DFT results

HSE06 run on monoclinic Li8WSe3O16 (P2) finished: V/N = 9.9 Å³/atom
r2SCAN+D3(BJ) run on triclinic C8H9FN2O3 (P-1) finished: formation energy per atom = -0.47 eV atom⁻¹
PET-OMat-S (machine-learned potential) run on monoclinic Mg3Al2P4 (C2/c) finished: formation energy per atom = -0.59 eV atom⁻¹
PET-OMat-S (machine-learned potential) run on tetragonal AgAu5P (P4/mmm) finished: formation energy per atom = 0.05 eV atom⁻¹
PBE0 run on orthorhombic BaSc4O7 (Pmmn) finished: computed band gap = 6.29 eV
EAM (force field) run on Co3PtCu (R3m), at 10 GPa finished: V/N = 11.4 Å³/atom
BEEF-vdW run on monoclinic Cd5SSeTe3 (Cm) finished: electron effective mass = 0.06 m0
HSE06 run on orthorhombic Pb3Zn2S2Te3 (Imm2) finished: computed E_g (direct) = 1.054 eV
HSE06 run on Mg3BN3 (P63/mmc) finished: computed band gap = 2.60 eV
GW (G₀W₀@HSE06) run on tetragonal N (P42/mnm) finished: computed E_g (direct) = 13.93 eV; vs measured: N2 (Pa-3): optical gap 8.5 eV (film, 6 K, VUV absorption)
r2SCAN+D3(BJ) run on C6N6O3 (P21/c) finished: lowest q = 0 optical phonon frequency ν_opt (minus sign if imaginary) = 17.54 cm^-1
HSE06 run on trigonal Li2SnF6 (P321), +2% biaxial strain in the (10-10) plane (remark: doubtful: this method may have relaxed the cell to another structure than the given one) finished: V/N = 12.0 Å³/atom
r2SCAN+rVV10 run on cubic TaNi2 (Fd-3m) finished: V/N = 12.5 Å³/atom; vs measured: TaNi2 (I4/mmm): volume 13.23 Å³/atom (diffraction)
r2SCAN run on monoclinic TiVRh (P2/c), at 5 GPa finished: unit-cell parameter a = 6.019 angstrom, unit-cell edge length b = 6.122 angstrom, c lattice constant = 9.608 angstrom, crystallographic density D_x = 7.978 g/cm3, nearest-neighbor distance averaged over all atoms = 2.526 angstrom, smallest first-neighbour distance of titanium = 2.530 angstrom
PBEsol run on tetragonal GaBN2 (P-4m2), +1% uniaxial strain along [110] finished: computed band gap = 2.96 eV
HSE06+D3(BJ) run on orthorhombic CTe2 (Pbcn), at 0.5 GPa finished: V/N = 29.3 Å³/atom
rev-vdW-DF2 run on trigonal MnSe (P-3m1), -1% biaxial strain in the (0001) plane finished: V/N = 22.2 Å³/atom; vs measured: unstrained MnSe (P63mc): volume 24.70 Å³/atom (diffraction)
vdW-DF2 run on 1T-HfSe2 (P-3m1), +3% uniaxial strain along [0001] finished: electron effective mass = 0.56 m0
r2SCANh run on trigonal MgHfN2 (P3m1), -1% biaxial strain in the (11-20) plane finished: computed band gap = 3.47 eV
mBJ run on rhombohedral C5N4 (R3c), +6.75% shear strain between [1-100] and [11-20] (remark: doubtful) finished: electron effective mass = 4.39 m0
PBEsol run on orthorhombic ordered AlP0.5As0.5 (Pmn21), -2.4% uniaxial strain along [010] finished: hole conductivity effective mass (directional harmonic mean) = 0.374 m0, strain energy = 4.472 meV atom⁻¹, stress along the uniaxial loading direction (positive for tension) = -2.702 GPa
MACE-MPA-0 (machine-learned potential) run on monoclinic MoNbCN (C2/m) finished: V/N = 10.9 Å³/atom
HSE06 run on monoclinic Cd3HfSe2Br6 (P21/c) finished: computed band gap = 3.32 eV
LDA run on cubic TiTaFeRh (F-43m) finished: density of states N(E) averaged over approximately E_F ± 0.2 eV = 1.270 states/eV per atom, mean Fermi speed = 3.233 10⁵ m/s, spin polarization near the Fermi level = 15.26 %, largest single-site spin moment (m_max) = 0.799 μB
r2SCAN+D3(BJ) run on orthorhombic C2N2S2Se (Pnma), +3.6% biaxial strain in the (001) plane finished: computed band gap = 2.34 eV
r2SCAN run on Re3Ge (I4/mmm) finished: computed band gap = 0.00 eV
LDA run on tetragonal FeRhPdMn (I-4m2) finished: density of states N(E) averaged over approximately E_F ± 0.2 eV = 0.889 states/eV per atom, mean Fermi speed = 2.742 10⁵ m/s, largest single-site spin moment (m_max) = 2.988 μB
LDA run on tetragonal CsRb2TcO4 (I-42m) (remark: doubtful: it includes the strain energy of another functional's geometry) finished: formation energy per atom = -1.80 eV atom⁻¹
LDA run on In2PbCl2Br2 (C2/m), +2.4% biaxial strain in the (001) plane finished: computed band gap = 1.54 eV
GW (G₀W₀@r2SCAN) run on Na4NiPtSe4 (Cm) finished: computed E_g (direct) = 1.773 eV
HSE06 run on hexagonal Ti2Sn (P63/mmc) finished: bulk elastic modulus = 129 GPa
LAK run on Ca2Ta2O7 (Fd-3m) finished: computed band gap = 2.76 eV